First-principles data

Task: estimate the r2SCAN+SOC result for a neutral La-on-In antisite (La_In) in InLaMgZn2 in No. 119 (25-atom simulation cell).
Answer: N(E) within ~0.4 eV of EF 0.487 states/eV per atom

Task: estimate the TASK result for a MoN3Y(010) slab in No. 11 (3.6 Å thick film).
Answer: computed Eg^dir 2.200 eV

Task: estimate the r2SCAN+rVV10 result for Nb substituting for Pd in Pd2In3 in P-3m1 (1 in 12) (remark: doubtful).
Answer: substitution energy 2.52 eV

Q: What does DFT-r2SCAN give for a neutral Zn-site vacancy (V_Zn) in a sheet of PSYZn (32 atoms per supercell, pure elements as reference)?
A: The defect formation enthalpy ΔHf is 2.34 eV.

Q: What does DFT-HSE06 give for a C2Ga2NbZr3(11-20) slab in No. 156 (8.1 Å thick film) (remark: doubtful: it includes the strain energy of another functional's geometry)?
A: The specific surface energy is 2.25 J m-2.

Task: estimate the vdW-DF2 result for Re substituting for Ta in beta-Li3TaO4 in C2/c (1 in 4).
Answer: net magnetic moment of the simulation cell (spin only) 1.999 μB and maximum site-projected spin moment 1.468 μB

Q: What does DFT-HSE06 give for the (10-10) surface of ScRhAs in P-62m (11.4 Å film)?
A: The workfunction is 3.55 eV.

Q: What does BEEF-vdW give for a neutral Al-on-Cu antisite (Al_Cu) in Ag2Al2Cu in No. 44 (35 atoms per supercell, pure elements as reference) (remark: doubtful: it includes the strain energy of another functional's geometry)?
A: The defect formation enthalpy ΔHf is 0.19 eV.

Task: estimate the DFT-r2SCAN result for Pt replacing Pd (Pt_Pd) in AgPd2V in No. 123 (substitution level 1/16).
Answer: substitution energy -0.51 eV

Q: What does PET-OMat-S (machine-learned potential) give for Br2ClCs2IPt in No. 6?
A: The Hill shear modulus is 4.51 GPa, the modulus of elasticity (Hill average) is 11.29 GPa, the maximum phonon frequency at Γ (simulation cell) is 287.5 1/cm, the mixing enthalpy with respect to Pmm2 Cs2PtCl2Br2 and Pmm2 Cs2PtI2Br2 is 1.528 meV/atom, the VRH Poisson's ratio is 0.251 and the longitudinal acoustic velocity (polycrystalline average) is 1.818 km/s.

Q: What does DFT-r2SCAN give for a CuInPdTi(110) slab in No. 216 (11.1 Å thick film)?
A: The N(E) within ~0.2 eV of EF is 0.729 states/eV per atom.

Q: What does DFT-PBEsol give for a CuFSeSr(100) slab in No. 129 (8.0 Å thick film)?
A: The computed band gap Eg is 1.23 eV.
Experimentally, CuFSeSr (P4/nmm) has an optical gap of 2.8 eV (at an unstated temperature, by optical transmission, on a film).

Q: What does DFT-r2SCAN give for the (100) surface of Ga2MnWO8 in Cmmm (9.5 Å film)?
A: The workfunction is 7.06 eV.

Q: What does DFT-r2SCAN give for a Cl6HgRbTl(11-20) slab in No. 149 (13.6 Å thick film)?
A: The CBM depth below vacuum is 5.02 eV.

Task: estimate the DFT-HSE06 result for the (100) surface of Ga2Al3P5 in C2 (8.6 Å film).
Answer: mean distance to the closest neighbouring atom 2.336 Å, film thickness (nucleus to nucleus) 7.917 Å and shortest interatomic distance 2.307 Å

Q: What does DFT-PBEsol give for a HfO4Zr(110) slab in No. 141 (7.1 Å thick film)?
A: The computed Eg^dir is 3.225 eV.

Q: What does DFT-HSE06 give for a F6TaTl(110) slab in No. 225 (10.0 Å thick film)?
A: The mean distance to the closest neighbouring atom is 2.011 Å, the film thickness (nucleus to nucleus) is 9.220 Å and the shortest interatomic distance is 1.873 Å.

Q: What does HISS give for a PbSSeSn(010) slab in No. 8 (4.2 Å thick film)?
A: The computed band gap Eg is 2.02 eV.

Q: What does PBEsol+DMFT give for CuO2Pt in No. 166?
A: The maximum long-time d-shell magnetic moment in the paramagnetic phase is 0.513 μB, the largest instantaneous d-shell magnetic moment is 0.959 μB and the QP mass enhancement is 1.929.

Q: What does WC give for an InNTi3(100) slab in No. 12 (8.9 Å thick film)?
A: The N(E) within ~0.2 eV of EF is 0.964 states/eV per atom.

Q: What does DFT-HSE06 give for Al10CoCuW4 in No. 123?
A: The E_form is -0.18 eV/atom.

Task: estimate the DFT-HSE06 result for an Ag2HgS3SnTe(010) slab in No. 8 (12.3 Å thick film).
Answer: computed band gap Eg 1.65 eV

Task: estimate the DFT-r2SCAN result for a neutral O vacancy (site 2 of 3) in Ru2O5 in C2/m (28-atom cell, O-rich).
Answer: defect formation enthalpy ΔHf 2.90 eV

Q: What does PET-OMAD-S+D3(BJ) (machine-learned potential) give for Y replacing Zn (Y_Zn) (site 2 of 2) in CdO2Zn in No. 3 (substitution level 1/6)?
A: The substitution energy is -4.39 eV.